| Formula | Space group | System | Theory | Remark | Result | experimental value |
|---|---|---|---|---|---|---|
| TiCoNi2Al4 | P4/mmm | - | HSE06 hybrid DFT | doubtful: it includes the strain energy of another functional's geometry | formation energy -0.47 eV/atom | - |
| Sc2C | P-3m1 | at 16 gigapascals | MN15-L | - | density of states within about 0.2 eV of the Fermi level 0.610 states/eV per atom; mean Fermi velocity 2.330 10⁵ m/s | - |
| IrAsTe | Pca21 | [010] axis strained uniaxially by -2.25% | HSE06 hybrid DFT | - | onset of strong absorption (10 per μm) 2.482 eV; reflectance at 589 nm 39.27 %; refractive index at 589 nm 4.355; extinction coefficient at 589 nm 0.077; refractive index at 193 nm 2.130; extinction coefficient at 193 nm 2.601 | - |
| MgCdZnSe3 | P63mc | at 6 gigapascals | DSH | - | calculated smallest direct gap 2.857 eV | - |
| Ba2WO5 | Pnma | +1% (001) biaxial strain | DFT (PBEsol) | - | calculated band gap 2.79 eV | unstrained Ba2WO5 (Pnma): band gap 3.9 eV (powder, UV-vis diffuse reflectance) |
| WMoNi2 | P4/mmm | - | SevenNet-l3i5 (machine-learned potential) | - | shear modulus (Hill average) 67.24 GPa; Young's modulus (Hill average) 185.5 GPa; elastic constant C11 383.9 GPa; elastic constant C12 257.3 GPa; elastic constant C13 205.4 GPa; elastic constant C33 272.8 GPa | - |
| Li2YScTe4 | P-1 | - | BLYP | doubtful: the gap is so narrow that the bands may be inverted | electron effective mass 0.34 m_e | - |
| WRh2 | I4/mmm | - | TM | - | formation energy -0.14 eV/atom | - |